rhombohedral MoLa6O12 in R-3 was studied in GGA-PBEsol, where its formation energy from the elements equals -3.3 eV per atom.
Within r2SCAN meta-GGA, hexagonal Mg2Eu in P6/mmm is found to have a N(E) within ~0.4 eV of E_F of 1.635 states/eV per atom, a DOS spin polarization near E_F of 61.66 % and a maximum spin magnetic moment on a single atom of 6.653 μB.
Within r2SCAN meta-GGA, tetragonal UK2O4 in I4/mmm (+2% biaxial strain parallel to (100)) is found to have a c-axis lattice parameter of 13.46 Å, a mass per unit volume of 4.911 g/cm3, a mean nearest-neighbour distance of 2.247 Å, a shortest O–neighbor distance in the first coordination shell of 1.929 Å, a maximum first-shell bond length around oxygen of 2.214 Å and a strain along the (100) plane normal of -0.604 %. When unstrained UK2O4 (K2MgF4 type, I4/mmm) is measured, a = 4.335, c = 13.1 Å.
tetragonal In3Zn5La2 in P-4m2 was studied in GGA-PBEsol, where its single-crystal elastic constant C44 equals 26.07 GPa, its ν (Hill average) equals 0.324, its polycrystalline longitudinal elastic wave velocity v_l equals 3.835 km s⁻¹, its speed of sound (shear waves, polycrystal) equals 1.956 km s⁻¹ and its Debye temperature from elastic constants equals 234.9 K.
Within GGA-PBEsol, Ga4BNAs4 in Imm2 is found to have a N(E) within ~0.2 eV of E_F of 0.113 states/eV per atom.
Within RS-DDH, orthorhombic ordered Ba0.25Sr0.75O2 in Fmmm is found to have a calculated lowest direct band-gap energy E_dir of 5.332 eV.
monoclinic ordered Hf0.5Zr0.5Mo2O8 in C2 (+0.5% biaxial strain parallel to (001)) was studied in GGA-PBEsol (remark: doubtful), where its directionally averaged hole effective mass (harmonic mean) equals 2.085 m₀.
Within N12, La2PtAs2 in P63/mmc (+3% biaxial strain in the (0001) plane) is found to have a N(E) within ~0.2 eV of E_F of 0.083 states/eV per atom, a strain energy of 22.91 meV per atom and an average of the two in-plane principal stresses (tension taken as positive) of 4.970 GPa.
orthorhombic ordered InAs0.375Sb0.625 in C222 (uniaxial strain ε = -0.8% along [100]) was studied in GGA-PBEsol, where its calculated band gap equals 0.0 eV.
Within MACE-MPA-0 (machine-learned potential), tetragonal MnCs2Br4 in I4/mmm (remark: not the ground state) is found to have a single-crystal elastic constant C44 of 3.60 GPa, a ν (Hill average) of 0.195, a polycrystalline longitudinal elastic wave velocity v_l of 1.919 km s⁻¹, a speed of sound (shear waves, polycrystal) of 1.182 km s⁻¹ and a Debye temperature from elastic constants of 113.9 K.
tetragonal AlIr4Ta3 in P4/mmm was studied in WC, where its N(E) within ~0.2 eV of E_F equals 0.605 states/eV per atom.
orthorhombic ZrSiGe2 in Pmm2 was studied in r2SCAN meta-GGA, where its N(E) within ~0.2 eV of E_F equals 0.234 states/eV per atom.
Within WC, CsMg2Cd2As3 in P4mm is found to have a calculated lowest direct band-gap energy E_dir of 0.918 eV.
Within GGA-PBEsol, TlGeBiI6 in P312 is found to have a bulk elastic modulus of 15 GPa.
Within HSE06 hybrid DFT, Hf2WS5Te in P3m1 (remark: doubtful) is found to have a N(E) within ~0.2 eV of E_F of 0.193 states/eV per atom.
orthorhombic Ti5Si in Cmmm was studied in r2SCAN meta-GGA, where its calculated band gap equals 0.0 eV.
Within SCAN+rVV10, rhombohedral CrTi3HfC5 in R3m is found to have a formation energy from the elements of -0.7 eV per atom.
C2H12Ga2N2 in P21/c (+2.25% shear strain between [001] and [010]) was studied in DD-r2SCANH, where its calculated band gap equals 7.8 eV.
Within DFT-LDA, monoclinic MnBPb in P2_1/m (↑↑↓↓ spin order) is found to have a N(E) within ~0.4 eV of E_F of 0.855 states/eV per atom, a maximum spin magnetic moment on a single atom of 1.838 μB and an energy difference ΔE with respect to the FM-initialised solution of 69.15 meV per Mn atom.
Within HISS, triclinic AlLi7 in P-1 (with the lattice vectors of Ag7Al) is found to have a N(E) within ~0.2 eV of E_F of 0.282 states/eV per atom.
rhombohedral Bi2AuK2Cs3 in R-3m was studied in PBEsol+D3 (remark: doubtful: it includes the strain energy of another functional's geometry), where its formation energy from the elements equals -0.4 eV per atom.
orthorhombic Ir5V in Cmmm was studied in MACE-MPA-0 (machine-learned potential) (remark: without LO-TO splitting), where its ω_max(Γ) equals 208 cm-1.
tetragonal Co2Mn2Y in I4/mmm (with the lattice vectors of YTi2Co2) was studied in GGA-PBEsol, where its magnetic moment per atom equals 1.2 Bohr magnetons per atom.
Within SCAN0, MgS in P63mc (started as P63mc) is found to have a volume of 22 Å3/atom. When MgS (Fm-3m) is measured, the volume is 17.61 Å³/atom (diffraction).
Within PET-OMat-S (machine-learned potential), tetragonal ordered W1.5Mo0.5CuCo5 in P4/mmm (remark: without LO-TO splitting) is found to have an ω_max(Γ) of 266 cm-1.
Within rVV10, triclinic C9H11ClN2O in P-1 (P = 1.5 GPa) (remark: doubtful) is found to have a directionally averaged hole effective mass (harmonic mean) of 1.673 m₀.
Within rVV10, monoclinic C30H18 in P2_1/c (P = 2 GPa) is found to have a volume of 8 Å3/atom. In experiments on C30H18 (P21/c) at ambient pressure, the volume is 9.30 Å³/atom (100 K, diffraction).
tetragonal Ga2CdSiAs4 in I-42m was studied in GGA-PBEsol, where its single-crystal elastic constant C13 equals 52.78 GPa, its single-crystal elastic constant C33 equals 98.81 GPa, its single-crystal elastic constant C44 equals 48.77 GPa, its ν (Hill average) equals 0.271, its polycrystalline longitudinal elastic wave velocity v_l equals 4.803 km s⁻¹ and its speed of sound (shear waves, polycrystal) equals 2.690 km s⁻¹.
tetragonal ordered K3Zn0.5Cd0.5H5 in I-42m was studied in r2SCAN meta-GGA, where its volume equals 18 Å3/atom.
cubic TiHfYKO6 in F-43m (P = 2 GPa) was studied in PBE0, where its calculated band gap equals 4.5 eV.
CsNbCl6 in R-3m was studied in PBE0, where its calculated lowest direct band-gap energy E_dir equals 4.164 eV.
orthorhombic NbIr2VO8 in Cmm2 was studied in SCAN (remark: doubtful: it includes the strain energy of another functional's geometry), where its formation energy from the elements equals -1.9 eV per atom.